We ran PBE on zinc-blende BN (-2% biaxial strain parallel to (001)) and found that its total (electronic + ionic) dielectric constant is 7. When unstrained BN (F-43m) is measured, the static permittivity is 7.1 (300 K, infrared reflectivity).
We ran PBEsol+D3(BJ)-ATM on LiOH in P4/nmm (-0.8% uniaxial strain along [110]) and found that its total (electronic + ionic) dielectric constant is 8.
We ran PBE on Sr2H3I in P-3m1 (+2% uniaxial strain along [1-100]) and found that its total (electronic + ionic) dielectric constant is 13.
We ran PBEsol on Al<sub>3</sub>GaN<sub>4</sub> in Pm, #6 (+2.25% biaxial strain parallel to (001)) and found that its total (electronic + ionic) dielectric constant is 9.
We ran PBEsol on Al<sub>4</sub>PSbAs<sub>2</sub> in I-4, #82 (+2.4% biaxial strain parallel to (001)) (remark: doubtful) and found that its total (electronic + ionic) dielectric constant is 12.
When ZrHfO<sub>4</sub> in Cmmm, #65 (-1.5% biaxial strain parallel to (001)) is calculated with PBEsol, the total (electronic + ionic) dielectric constant is 30. In the lab, Hf0.5Zr0.5O2 (alloy, mixed orthorhombic/tetragonal) shows a static permittivity of 36 (298 K, 10 nm ALD film, oxygen-rich (10 s ozone dose), 1 kHz, zero bias, small-signal capacitance).
We ran PBE on HfSnO4 in P-421m and found that its total (electronic + ionic) dielectric constant is 19.
We ran PBEsol on theta-Al<sub>2</sub>O<sub>3</sub> and found that its total (electronic + ionic) dielectric constant is 9. As measured, Al2O3 (α, R-3c) has a static permittivity of 9.9 (ceramic, at 1 GHz).